Computed values

| compound | space group | system | lab value | functional | remark | result |
|---|---|---|---|---|---|---|
| tetragonal TlInSe2 | I4/mcm | on the r2SCAN+rVV10 structure | volume 27.77 Å³/atom (diffraction) | AFQMC | in a supercell of 8 atoms, carried to the infinite crystal by the RPA | mean atomic volume 27.8 Å^3/atom |
| CsSc(SeO3)2 | Pnma | - | - | vdW-DF2 | - | formation enthalpy -1.90 eV per atom |